Computed values

Compound  Symmetry  Case  Theory  Mean atomic volume [Å^3/atom]  experimental value
hexagonal TaPbSe₂  P6̄m2, #187  2 GPa  revPBE  24.6  TaPbSe2 (P-6m2) at ambient pressure: volume 23.96 Å³/atom (diffraction)
wurtzite AlAs  P63mc  -  GFN1-xTB (tight binding)  21.7  AlAs (F-43m): volume 22.67 Å³/atom (diffraction)
orthorhombic W₃MoC₄  Imm2, #44  uniaxial strain ε = -1.5% along [100]  MACE-MPA-0 (machine-learned potential)  10.2  -
Mg4SnSiO8  C2/m  -  MACE-MPA-0 (machine-learned potential)  11.0  -
hexagonal cobalt(II) selenide  P6₃/mmc, #194  2 GPa  DFT (LDA)  13.6  CoSe (P63/mmc) at ambient pressure: volume 15.12 Å³/atom (diffraction)
monoclinic Ge₅Si₉  C2, #5  -  DFT (r2SCAN)  21.0  -
tetragonal B₇N₆As  I4̄m2, #119  -  DFT-PBEsol  7.1  -
tetragonal MnPt₅Ni₆  P4/mmm, #123  -2% (001) biaxial strain  DFT-PBEsol  12.5  -
SnGeO4  P21/c  +0.5% biaxial strain in the (001) plane  PET-OMat-S (machine-learned potential)  11.2  -
tetragonal Ag₂InGaS₄  I4̄, #82  -  DFT (r2SCAN)  23.0  -
PbSnCSe  R3m  at 2 GPa  PET-OMat-S (machine-learned potential)  25.9  -
orthorhombic VMnB₂  Amm2, #38  -  PET-OMat-S (machine-learned potential)  8.7  -
tetragonal AlGaSb₂  P4/mmm, #123  -  SevenNet-l3i5 (machine-learned potential)  23.8  -
tetragonal Pb₂SnTiO₆  P4/mmm, #123  -  DFT-PBE  13.2  -
ErRh3C  Pm-3m  -  DFT (r2SCAN)  14.1  -
La2CdGeO6  P4/mmm  -  DFT-PBE  13.6  -
cubic Ba₂ZrTiO₆  Fm3̄m, #225  uniaxial strain ε = -0.5% along [001]  rigid-ion Morse (force field)  13.7  -
2H-tungsten ditelluride  -  -  rev-vdW-DF2  25.5  -
rhombohedral Ba₃ScNiO₆  R3̄c, #167  -  PBE+U  15.5  -
4H-SiC  P63mc  +1.5% biaxial strain in the (0001) plane  Tersoff (force field)  10.4  unstrained SiC (R3m): volume 10.35 Å³/atom (diffraction)
beta-tin silicon  -  -  DFT-PBE  15.2  Si (Fd-3m): volume 20.02 Å³/atom (298 K, diffraction)
trigonal TaNbC  P3m1, #156  -  DFT (r2SCAN)  14.0  -
cubic Ta₆NiZn  Pm3̄, #200  -  PET-OMat-S (machine-learned potential)  16.9  -
Li5PH2  P4/mmm  -  PBE+D3(BJ)  12.5  -
α-quartz silica  P3₂21, #154  -  DFT (LDA)  11.4  volume 12.55 Å³/atom (diffraction)
cubic copper  Fm3̄m, #225  -  PW91  11.9  volume 11.81 Å³/atom (diffraction)
ZrTaTi2Si4  Pmmm  -1.2% biaxial strain in the (100) plane  PET-OMAD-S (machine-learned potential)  15.2  -
rhombohedral Ga₅PAs₄  R3m, #160  -  PET-OMat-S (machine-learned potential)  23.2  -
trigonal In₃GaAl₂N₆  P3m1, #156  ordered P3m1 structure with 25% unlike-atom pairs  PET-OMat-S (machine-learned potential)  13.5  -
GeSi5C6  P3m1  -  PET-OMat-S (machine-learned potential)  10.8  -
CdCO  I212121  +2% biaxial strain in the (001) plane  DFT-PBEsol  17.7  -
tetragonal PdCo₂MnNi₄  P4̄m2, #115  -  PET-OMat-S (machine-learned potential)  11.6  -